Au2BaO8Sr (P1) | hybrid DFT (HSE06) | theoretical direct gap E_g,dir 2.097 eV
scheelite-type yttrium orthovanadate | DD-RSH-CAM | theoretical direct gap E_g,dir 5.799 eV; vs experiment: YVO4 (I41/amd): band gap 3.78 eV (optical absorption)
As2K2Sn (Ibam) | hybrid DFT (HSE06) | theoretical direct gap E_g,dir 1.809 eV | hole effective mass (harmonic mean over directions) 1.340 mₑ
HfLi2N6Zr3 (Cm), at a pressure of 4 GPa | DFT (LDA) | theoretical direct gap E_g,dir 1.805 eV
Al2GaS3 (C2/m) | revM06 | theoretical direct gap E_g,dir 4.149 eV
Cd2Mg5S7 (R3m) | hybrid DFT (HSE06) | theoretical direct gap E_g,dir 3.182 eV
PdS2O5 (C2/c), +2.4% biaxial strain in the (010) plane | LMBJ | theoretical direct gap E_g,dir 1.767 eV
Al2BiLaO6 (P-3m1) | hybrid DFT (HSE06) | theoretical direct gap E_g,dir 3.833 eV | median optical transition energy 9.157 eV
Cd3O4Zn (Cmmm) | DFT (r2SCAN) (remark: doubtful: the gap is so narrow that the bands may be crossed or inverted) | theoretical direct gap E_g,dir 0.053 eV; vs experiment: Cd3O4Zn (alloy, Fm-3m): optical gap 2.8 eV
Bi3SbSe2Te4 (Pm), +2% biaxial strain in the (010) plane | r²SCAN50 | theoretical direct gap E_g,dir 2.367 eV
magnesium orthosilicate (P-3m1), -2.4% biaxial strain in (0001), no Poisson relaxation | hybrid DFT (HSE06) | theoretical direct gap E_g,dir 6.997 eV | hole effective mass (harmonic mean over directions) 3.502 mₑ | mean in-plane stress σ_∥ (positive = tensile) -7.305 GPa; vs experiment: unstrained Mg2SiO4 (forsterite, Pnma): band gap 8.4 eV (single crystal)
C6H8Cl2N2Ni (P2/c), at a pressure of 6 GPa | B3LYP | theoretical direct gap E_g,dir 3.655 eV
CClF3 (Cmc21), at 2 GPa | r²SCAN+D3(BJ) | theoretical direct gap E_g,dir 7.193 eV
NaSSeY (R3m), sheared by +1.5% between the [0001] and [1-100] axes | DFT (LDA) | theoretical direct gap E_g,dir 2.680 eV
CaTiF6 (Fm-3m), +1% biaxial strain in the (001) plane | WC | theoretical direct gap E_g,dir 4.837 eV
sodium hexafluorozirconate (P-31m) | MS-B86bl | theoretical direct gap E_g,dir 7.366 eV